DFT results

At the rigid-ion Morse (force field) level, orthorhombic ZrMg2O4 (Imma) shows a bulk modulus B of 145 GPa.
At the PBEsol level, Co4N (Pm-3m) shows a bulk modulus B of 254 GPa.
At the LDA level, ZnGeAs2 (P-4m2) shows a bulk modulus B of 72 GPa.
At the PET-OMAD-S (machine-learned potential) level, cubic MgLi6Cl8 (Fm-3m) shows a bulk modulus B of 29 GPa.
At the PBEsol level, trigonal Ga3P2Sb (P3m1) (with the lattice vectors of Ga3As2Sb) shows a bulk modulus B of 47 GPa.
According to PBEsol, zincblende aluminum nitride has a bulk modulus B of 192 GPa. Measurements on AlN (wurtzite, P63mc) find a bulk modulus of 211 GPa.
According to PBEsol, tetragonal AlIn2P3 (I-4m2) has a bulk modulus B of 73 GPa.
According to PET-MAD-S 1.6 (machine-learned potential), face-centered cubic titanium has a bulk modulus B of 86 GPa. Measurements on Ti (P63/mmc) find a bulk modulus of 106.4 GPa (300 K, isothermal).
At the PBEsol+D3(BJ) level, Al2AsSb (R3m) shows a bulk modulus B of 64 GPa.
At the EAM (force field) level, tetragonal NiCo5Fe4 (P4/mmm) shows a bulk modulus B of 179 GPa.
According to PET-OMat-S (machine-learned potential), orthorhombic Co2RuSi6 (Immm) has a bulk modulus B of 170 GPa.
At the PBE level, hexagonal indium(III) phosphide (InP) (P63mc) (with the lattice vectors of InAs) shows a bulk modulus B of 33 GPa. Experimentally, unstrained InP (cubic, F-43m) has a bulk modulus of 71 GPa.
According to PET-MAD-S 1.6 (machine-learned potential), monoclinic Sn3CGe2 (Cm) has a bulk modulus B of 65 GPa.
At the PET-OMAD-S (machine-learned potential) level, hexagonal germanium monotelluride (GeTe) (P63/mmc) shows a bulk modulus B of 49 GPa. In the lab, GeTe (R3m) shows a bulk modulus of 49.9 GPa.
At the LDA level, wurtzite cadmium telluride shows a bulk modulus B of 45 GPa. In the lab, CdTe (F-43m) shows a bulk modulus of 42.1 GPa.
At the PBE level, B1 germanium carbide shows a bulk modulus B of 163 GPa.
According to SevenNet-l3i5+D3(BJ) (machine-learned potential), monoclinic ordered SnS0.75Se1.25 (Cm) has a bulk modulus B of 30 GPa.
At the PET-OMat-S+D3(BJ) (machine-learned potential) level, trigonal ordered In0.25Ga0.75Te (P3m1) shows a bulk modulus B of 28 GPa.
According to PBE, ZrN (P-6m2) has a bulk modulus B of 223 GPa. In experiments on ZrN (Fm-3m), the bulk modulus is 248 GPa.
At the PET-MAD-S 1.6 (machine-learned potential) level, orthorhombic ordered Cd0.8Zn0.2S (Imm2) shows a bulk modulus B of 62 GPa.
At the PET-OMat-S (machine-learned potential) level, hexagonal ordered W0.5Mo0.5Co3 (P-6m2) shows a bulk modulus B of 242 GPa.
At the PET-OMat-S (machine-learned potential) level, monoclinic ordered Sn0.5Ge0.5Si2N4 (Pm) shows a bulk modulus B of 188 GPa.
At the MACE-MPA-0 (machine-learned potential) level, rhombohedral Al3ZnEu2 (R-3m) shows a bulk modulus B of 52 GPa.
According to PET-OMAD-S (machine-learned potential), hexagonal Na2Tl (P6/mmm) has a bulk modulus B of 17 GPa.